Computed values

compound & space group & case & method & result & experiment \\
\hline
Zn2Cd2Se3Te & Pm & - & M06-HF & computed smallest direct gap 6.295 eV & - \\
Be2Mg2Se3Te & R3m & - & r2SCAN+SOC & computed smallest direct gap 1.456 eV & - \\
InTaO$_4$ & C2/m & - & DFT-HSE06 & computed smallest direct gap 5.750 eV & - \\
ordered ZnS$_{0.25}$Se$_{0.5}$Te$_{0.25}$ & I$\bar{4}$2m & -3% [001] uniaxial strain & DFT-HSE06 & computed smallest direct gap 2.287 eV; energy relative to the unstrained cell 3.331 meV/atom; uniaxial stress, positive in tension -1.386 GPa & - \\
Al$_2$Se$_5$ & I4/m & fixed In$_2$Se$_5$ cell & DFT (LDA) & computed smallest direct gap 1.606 eV & - \\
spinel ZnGa2O4 & Fd-3m & -1.5% uniaxial strain along [111] & r2SCAN+D3(BJ)-ATM & computed smallest direct gap 3.414 eV & - \\
Ba$_2$ScAlO$_5$ & Imma & - & SCAN0 & computed smallest direct gap 5.699 eV & - \\
Mg2AuGaSe4 & I-42m & at 2 GPa & AM05 & computed smallest direct gap 1.023 eV & - \\
YInS2 & R-3m & on the lattice of YInSe2 & DFT-HSE06 & computed smallest direct gap 2.824 eV & - \\
K$_2$CdGeS$_4$ & I$\bar{4}$ & - & DFT-HSE06 & computed smallest direct gap 3.371 eV & - \\
ordered Cd$_{0.5}$Zn$_{0.5}$S & P$\bar{4}$m2 & at 1.5 gigapascals & optPBE-vdW & computed smallest direct gap 1.382 eV & - \\
YGaCO & R$\bar{3}$m & fixed ScGaCO cell & DD-RSH-CAM & computed smallest direct gap 2.560 eV & - \\
Ca$_3$SeC$_3$ & Cmmm & - & vdW-DF-C09 & computed smallest direct gap 0.496 eV & - \\
BiSeBr & P6$_3$mc & - & optB86b-vdW & computed smallest direct gap 1.271 eV & BiSeBr (Pnma): smallest direct gap = 1.54 eV (film, room-temperature photoluminescence peak) \\
RbHBrI & Pm & - & DFT-HSE06 & computed smallest direct gap 4.772 eV & - \\
YPtSb & F-43m & - & r2SCAN0 & computed smallest direct gap 1.564 eV & band gap = 0.16 eV (high-temperature resistivity) \\